{"compound": "GaTaO4", "space_group": "C2/m", "method": "hybrid DFT (HSE06)", "theoretical band gap [eV]": 5.42, "experimental value": "GaTaO4 (P2/c): band gap = 4.61 eV (powder, diffuse reflectance)"}
{"compound": "Co3Pd3Pt2", "space_group": "Cmmm, No. 65", "method": "DFT (r2SCAN)", "elastic constant (C11) [GPa]": 278, "elastic constant (C12) [GPa]": 154, "elastic constant (C13) [GPa]": 181, "elastic constant (C22) [GPa]": 271, "elastic constant (C23) [GPa]": 167, "elastic constant (C33) [GPa]": 266}
{"compound": "HfTi2TaN4", "space_group": "P2/m", "method": "DFT (r2SCAN)", "interband ε2 (3 eV)": 2.3, "interband ε2 (5 eV)": 4.4}
{"compound": "Ge6PtY2", "space_group": "Amm2, No. 38", "method": "DFT (r2SCAN)", "nearest neighbours (Pt–Ge) [Å]": 2.41, "nearest neighbours (Ge–Ge) [Å]": 2.47, "nearest neighbours (Y–Ge) [Å]": 3.01}
{"compound": "CoFeGa2Ir2Ti2", "space_group": "P-4m2, No. 115", "method": "DFT (r2SCAN)", "bulk modulus [GPa]": 221}
{"compound": "Al2La3Si2", "space_group": "C2/m, No. 12", "method": "DFT (r2SCAN)", "resistivity times mean free path along worst axis [×10⁻¹⁶ Ω m²]": 34.2}
{"compound": "BiCuLa2Se5", "space_group": "Cmc2_1, No. 36", "method": "r2SCAN+rVV10", "theoretical least direct gap with spin-orbit coupling [eV]": 0.21}
{"compound": "Cu2Ga9La3", "space_group": "Immm, No. 71", "method": "DFT (r2SCAN)", "reflectance (450 nm) [%]": 60, "reflectance (550 nm) [%]": 59, "reflectance (633 nm) [%]": 61, "reflectance (650 nm) [%]": 61}
{"compound": "B4Eu3H12O3", "space_group": "Cmc2_1, No. 36", "method": "DFT (r2SCAN)", "other spins edge below the valence band top [eV]": 4.17, "other spins edge above the conduction band bottom [eV]": 0.40}
{"compound": "Ba2(OH)2ICl", "space_group": "P3m1", "method": "DFT (r2SCAN)", "volume [Å³ per atom]": 24.3}
{"compound": "Ba3MgSn3", "space_group": "C2/m, No. 12", "method": "DFT (r2SCAN)", "states at the Fermi level [per eV per atom]": 0.16}
{"compound": "Ba2O6SrW", "space_group": "P2_1/c, No. 14", "method": "DFT (r2SCAN)", "elastic constant (C46) [GPa]": 3.5}
{"compound": "InNaPbTe3", "space_group": "P2_1/m, No. 11", "method": "r2SCAN+rVV10", "field gradient Vzz (Na) [×10²¹ V/m²]": 1.15, "field gradient's asymmetry (Na)": 0.01, "quadrupole coupling size (Na) [MHz]": 2.89, "highest NQR line (Na) [MHz]": 1.44, "field gradient Vzz (Pb) [×10²¹ V/m²]": -12.9, "field gradient's asymmetry (Pb)": 0.15}
{"compound": "LiSrRu2O8", "space_group": "C2/m", "method": "DFT (r2SCAN)", "mean Bader basin volume (Li) [Å³]": 3.1, "mean Bader basin volume (Sr) [Å³]": 17.7, "mean Bader basin volume (Ru) [Å³]": 12.2, "mean Bader basin volume (O) [Å³]": 16.5}
{"compound": "Sc5Pd6In", "space_group": "Immm", "method": "DFT (r2SCAN)", "plasma frequency [eV]": 4.42, "rms Fermi velocity [×10⁵ m/s]": 4.83, "resistivity times mean free path [×10⁻¹⁶ Ω m²]": 13.0, "lowest plasma frequency [eV]": 3.80, "highest plasma frequency [eV]": 5.15, "resistivity times mean free path along best axis [×10⁻¹⁶ Ω m²]": 9.99}
{"compound": "C2NbSc3Sn2", "space_group": "P3m1, No. 156", "method": "DFT (r2SCAN)", "absorption of a small sphere in water (400 to 700 nm) [μm²/μm³]": 15, "absorption of a small sphere in water (700 to 1350 nm) [μm²/μm³]": 4.7}